{"compound": "(100) α-cristobalite GeO2 surface", "system": "film 5.0 angstroms in thickness", "method": "PBE", "calculated VBM–CBM gap [eV]": 3.23, "observed": "bulk GeO2 (rutile, P42/mnm): band gap = 4.6 eV (single crystal, spectroscopic ellipsometry)"}
{"compound": "monoclinic Ba2Mg3Hf2Co2", "space_group": "P2/m", "method": "PBEsol", "calculated VBM–CBM gap [eV]": 0.00}
{"compound": "Sn2SiGeSe2S6", "system": "sheet", "method": "HSE06@PBE", "calculated VBM–CBM gap [eV]": 1.20}
{"compound": "(100) rutile TiO2 surface", "space_group": "P42/mnm", "system": "film 11.6 angstroms in thickness", "method": "HSE06", "calculated VBM–CBM gap [eV]": 3.52, "observed": "bulk TiO2 (rutile, P42/mnm): band gap = 3.05 eV (298 K)"}